First-principles data

formula & space group & system & method & remark & result & lab value \\
\hline
ordered Si$_{0.5}$Sn$_{0.5}$(100) slab & Pmm2 & 14.9 Å slab, dangling bonds saturated with H & DFT-HSE06 & - & CBM depth below vacuum 3.5 eV & - \\
CoFe$_{3}$B$_{2}$(110) slab & Fmm2 & film 5.4 angstroms in thickness & DFT-PBE & - & work function φ 4.3 eV & - \\
ordered In$_{0.75}$Ga$_{0.25}$As & P1 & neutral point defect As$_{In}$ (site 1 of 3), 32-atom host supercell, chemical potentials taken from the elemental phases & DFT-r2SCAN & doubtful: it includes the strain energy of another functional's geometry & E$_{f}$ 2.0 eV & - \\
pyrite-type SiP$_{2}$(001) slab & Pa-3 & film 11.4 angstroms in thickness & optB88-vdW & - & mean density of states in a window of roughly ±0.2 eV centred on E$_{F}$ 0.080 states/eV per atom & - \\
double perovskite OsLiBa$_{2}$O$_{6}$ & - & - & DFT-PBEsol & - & volume 13 Å3/atom & volume = 13.31 Å³/atom (diffraction) \\
BiSn(100) slab & I-4m2 & film 9.3 angstroms in thickness & DFT (LDA) & - & surface energy per unit area 0.4 J m⁻² & - \\
NiPdGe & P4/nmm & neutral point defect Pd$_{Ge}$, simulation box of 24 atoms & r²SCAN+rVV10 & doubtful & mean density of states in a window of roughly ±0.4 eV centred on E$_{F}$ 0.434 states/eV per atom & - \\
PtCuSn2 & Pnnm & (010) surface, 10.5 Å film & DFT-PBE & - & work function φ 4.3 eV & - \\
MgCaO$_{4}$(001) slab & P2$_{1}$/c & film 7.8 angstroms in thickness & DFT-PBE & - & CBM depth below vacuum 1.4 eV & - \\
PtRh(10-10) slab & R-3m & film 4.7 angstroms in thickness & DFT-PBEsol & - & mean density of states in a window of roughly ±0.2 eV centred on E$_{F}$ 1.819 states/eV per atom & - \\
MoHfN$_{2}$ & P-6m2 & - & PET-OMAD-S (machine-learned potential) & - & volume 11 Å3/atom & - \\
ThSb(001) slab & Fm-3m & film 9.4 angstroms in thickness & r²SCAN+rVV10 & - & mean density of states in a window of roughly ±0.2 eV centred on E$_{F}$ 0.569 states/eV per atom & - \\
LaYO3 & P-3m1 & (11-20) surface, 3.8 Å film & HSE06@PBE & - & calculated smallest direct gap 4.365 eV & - \\
ordered In$_{0.5}$Ga$_{0.25}$Al$_{0.25}$As$_{0.75}$P$_{0.25}$(010) slab & Cm & film 6.2 angstroms in thickness & PBE0@PBE & - & ionization energy 5.8 eV & - \\
SnTiSe$_{4}$ & P2/m & point defect Bi$_{Se}$ (next to 1 Sn and 2 Ti), 1 out of 16 & PET-OMat-S (machine-learned potential) & doubtful: it includes the strain energy of another functional's geometry & substitutional energy -0.1 eV & - \\
In4AlGaP3As3 & Cm, no. 8 & - & DFT-r2SCAN & - & average distance between Ga and its 4 nearest neighbours 2.458 Å; average distance between Al and its 4 nearest neighbours 2.467 Å & - \\
BiYSSe$_{2}$ & R3m & 2D sheet, 2 monolayers & PBE+D3(BJ) & doubtful & ionization energy 4.7 eV & - \\
ordered Zr$_{0.5}$Ti$_{0.5}$O$_{2}$(100) slab & C2/m & film 5.2 angstroms in thickness & DFT-PBE & - & CBM depth below vacuum 3.2 eV & - \\
4H-SiC & P6$_{3}$mc & - & DFT-PBE & - & formation energy -0.3 eV per atom & formation enthalpy = -66.6 kJ/mol (4H) \\
ordered W$_{0.5}$Mo$_{0.5}$O$_{3}$ & P4cc & substitutional vanadium on the W site, 1 out of 4 & DFT-r2SCAN & doubtful & net μ$_{spin}$ per cell 0.951 Bohr magnetons & - \\
ordered W$_{0.75}$Mo$_{0.25}$O$_{2}$ & Imm2 & - & PBE+D3(BJ) & - & reciprocal of the direction-averaged inverse hole effective mass 0.480 mₑ & - \\
IrZr$_{2}$(101) slab & I4/mcm & film 6.4 angstroms in thickness & DFT-PBEsol & - & surface energy per unit area 2.0 J m⁻² & - \\
PdFe(11-20) slab & P-6m2 & film 8.2 angstroms in thickness & DFT-PBE & - & mean density of states in a window of roughly ±0.2 eV centred on E$_{F}$ 0.855 states/eV per atom; spin polarization near the Fermi level -66.49 %; maximum atom-resolved spin moment 3.089 Bohr magnetons & - \\
ordered Hf$_{0.75}$Zr$_{0.25}$S$_{2}$ & P-3m1 & - & GLLB-SC & - & reciprocal of the direction-averaged inverse hole effective mass 0.724 mₑ & - \\
antifluorite Li2Se & Fm-3m & - & DFT-PBEsol & - & lattice parameter a 5.978 Å; density ρ 2.888 g cm⁻³; mean distance to the closest neighbouring atom 2.588 Å; shortest interatomic distance d$_{min}$ 2.588 Å & a = 6.017 Å (antifluorite), density = 2.91 g/cm³ \\
ScSiGeNbTe$_{8}$ & Cm & - & DFT-PBEsol & - & density ρ 6.373 g cm⁻³; mean distance to the closest neighbouring atom 2.703 Å; lattice parameter a 15.88 Å; cell length b 3.836 Å; c 10.78 Å; lattice parameter β (conventional cell) 90.34 deg & - \\
TlErSeTe & R3m & - & DFT-PBE & - & formation energy -1.1 eV per atom & - \\
BN & P-6m2 & 2D sheet, 1-layer & DFT (LDA) & - & calculated smallest direct gap 4.598 eV & BN (hexagonal (layered), P63/mmc): smallest direct gap = 6.42 eV (film, 300 K, photocurrent excitation spectroscopy) \\
tetragonal SiS$_{2}$(110) slab & I-42d & film 11.4 angstroms in thickness & MS2 & doubtful: it includes the strain energy of another functional's geometry & surface energy per unit area 0.7 J m⁻² & - \\
TiSnO4 & Cmmm & (100) surface, 10.0 Å film & DFT-PBE & - & CBM depth below vacuum 6.5 eV & - \\
KH$_{2}$N & P4$_{2}$/ncm & - & DFT-r2SCAN & - & volume 13 Å3/atom & KH2N (P21/m): volume = 13.86 Å³/atom (diffraction) \\
FeLiO$_{2}$ & I4$_{1}$/amd & point defect Mn$_{Fe}$, 1 out of 8 & DFT-PBEsol & - & lattice parameter a 3.994 Å; c 8.162 Å; mean dopant-site bond length (CN = 6) 1.928 Å; lattice volume change on a per-atom basis 0.679 % & - \\